Calculated properties

Formula & Space group & Case & Theory & Remark & Result & experiment \\
\hline
Ba2ZrPbO6 & P4/mmm, no. 123 & +3% uniaxial strain parallel to [001] & GW (G₀W₀@PBE) & - & theoretical band gap 0.53 eV & - \\
HfVSe4 & Cmmm, no. 65 & - & HSEsol & - & theoretical band gap 0.00 eV & - \\
ordered Hf0.25Ti0.75O2 & C2/m, no. 12 & +1% biaxial strain parallel to (100) & PET-OMAD-S (machine-learned potential) & - & volume 10.9 Å³ per atom & - \\
ReSSe & P-3m1, no. 164 & - & PBE+D3(BJ) & - & density of states within about 0.2 eV of the Fermi level 0.640 states/eV per atom; shear modulus (Hill average) 30.51 GPa; Young's modulus (Hill average) 77.24 GPa; elastic constant C11 125.5 GPa; elastic constant C12 4.44 GPa; elastic constant C13 40.87 GPa & - \\
TiSi3O8 & Cmmm, no. 65 & -0.8% biaxial strain parallel to (100) & rigid-ion Morse (force field) & - & energy relative to the unstrained cell 2.023 meV/atom; mean in-plane stress, positive in tension -4.604 GPa & - \\
B2 FeRh & - & - & MACE-MPA-0 (machine-learned potential) & - & bulk modulus 198 GPa & - \\
ordered Ta0.5Nb0.5P & Imm2, no. 44 & -1% biaxial strain parallel to (010) & PET-MAD-S 1.6 (machine-learned potential) & - & lowest optical phonon at the zone centre (negative if imaginary) 151.4 cm⁻¹ & - \\
Ga3PSb2 & P3m1, no. 156 & - & r2SCAN+D3(BJ) & - & theoretical band gap 0.00 eV & - \\
ScNbO4 & P-4m2, no. 115 & - & GLLB-SC & - & theoretical smallest direct gap 4.189 eV & ScNbO4 (monoclinic wolframite-type, P2/c): band gap 4.8 eV (powder, UV-vis diffuse reflectance) \\
orthorhombic InS & - & [100], [001] shear strain component = +3% & GGA-PBEsol & - & energy relative to the unstrained cell 1.328 meV/atom; shear stress 0.628 GPa & - \\
GaSbSe2Te & R3m, no. 160 & - & MACE-MPA-0+D3(BJ) (machine-learned potential) & - & formation energy -0.31 eV per atom & - \\
Sb2SSeI2 & P2_1/m, no. 11 & -1.6% uniaxial strain parallel to [001] & PET-MAD-S 1.6+D3(BJ) (machine-learned potential) & - & volume 30.8 Å³ per atom & - \\
Al2NP & R3m, no. 160 & +2% biaxial strain parallel to (0001) & PBE+D3(BJ) & - & strain normal to the (0001) plane -0.845 % & - \\
ordered Sn0.4Ge0.6 & R-3m, no. 166 & -1.6% biaxial strain parallel to (0001) & PET-OMat-S (machine-learned potential) & - & volume 28.1 Å³ per atom & - \\
millerite (NiS) & R3m, no. 160 & -1% biaxial strain parallel to (0001) & GGA-PBEsol & - & strain normal to the (0001) plane 0.780 % & - \\
ZrW2Mo & P2/m, no. 10 & - & EAM (force field) & - & bulk modulus 231 GPa & - \\
OsSi & Pm-3m & - & GGA-PBEsol & - & volume 12.7 Å³ per atom & OsSi (P213): volume 13.22 Å³/atom (diffraction) \\
AgCuN & P-6m2 & - & GGA-PBEsol & - & lowest optical phonon at the zone centre (negative if imaginary) 98.19 cm⁻¹ & - \\
Fe9NiPtPd & Pm, no. 6 & - & DFT-LDA & - & net magnetic moment 2.09 μB per atom & - \\
ordered Zr0.5Ti0.5Si & Pmn2_1, no. 31 & -2% biaxial strain parallel to (010) & GGA-PBE & - & density of states within about 0.2 eV of the Fermi level 0.320 states/eV per atom; energy relative to the unstrained cell 11.38 meV/atom; mean in-plane stress, positive in tension -5.604 GPa & - \\
AgCu2In & P4/mmm & - & GGA-PBE & doubtful & mean Fermi velocity 11.48 10⁵ m/s & - \\
TaS2 & - & sheet, +3% biaxial strain in its plane & GGA-PBEsol & - & mean distance to the nearest neighbour 2.475 Å; height between the outermost atoms 2.976 Å; shortest distance from S to its first shell of neighbours 2.475 Å; longest distance from S to its first shell of neighbours 2.475 Å & - \\
ScYAl2O6 & P4/mmm, no. 123 & - & GGA-PBE & - & mean electron effective mass 0.69 electron masses & - \\
MgZn3Te4 & I-42m & +1.6% uniaxial strain along [110], other dimensions held & GGA-PBEsol & - & energy relative to the unstrained cell 1.612 meV/atom; uniaxial stress, positive in tension 1.188 GPa & - \\
Cs2SiF6 & Fm-3m & -2% uniaxial strain along [111] & r2SCAN+D3(BJ) & without LO-TO splitting & highest zone-center phonon frequency 722 cm⁻¹ & unstrained Cs2SiF6 (Fm-3m): highest zone-centre phonon 723 cm⁻¹ (powder, infrared absorption in Nujol mull) \\
Ge5SiP6 & - & sheet, +1.2% biaxial strain in its plane & GGA-PBE & - & electron affinity 4.29 eV & - \\
epsilon-FeSi & - & +1.6% biaxial strain parallel to (001) & r²SCAN & - & density 6.383 g/cm³; mean distance to the nearest neighbour 2.269 Å; shortest distance from Si to its first shell of neighbours 2.269 Å; longest distance from Si to its first shell of neighbours 2.774 Å; strain normal to the (001) plane -0.981 % & unstrained FeSi (P213): density 6.1 g/cm³ \\
CaAgP & P-62m & +1% uniaxial strain along [0001] & PET-OMat-S (machine-learned potential) & - & volume 20.3 Å³ per atom & unstrained CaAgP (P-62m): volume 19.93 Å³/atom (diffraction) \\
CuSb4 & Ccce, no. 68 & - & TPSS & doubtful & density of states within about 0.2 eV of the Fermi level 0.432 states/eV per atom & - \\
Cd3HgSe2Te2 & Pmm2, no. 25 & -2% biaxial strain parallel to (001) & MACE-MPA-0 (machine-learned potential) & - & energy relative to the unstrained cell 3.072 meV/atom; mean in-plane stress, positive in tension -0.739 GPa & - \\
Co2PtNi2 & R-3m, no. 166 & ε_biax = +1.6% in the (0001) plane, all other strains zero & GGA-PBEsol & - & mean distance to the nearest neighbour 2.473 Å; shortest distance from Pt to its first shell of neighbours 2.612 Å; longest distance from Pt to its first shell of neighbours 2.650 Å & - \\
Be2MgZn2O5 & Cm, no. 8 & -1.5% biaxial strain parallel to (001) & GGA-PBEsol & - & longest distance from Zn to its first shell of neighbours 1.964 Å; strain normal to the (001) plane 2.017 % & - \\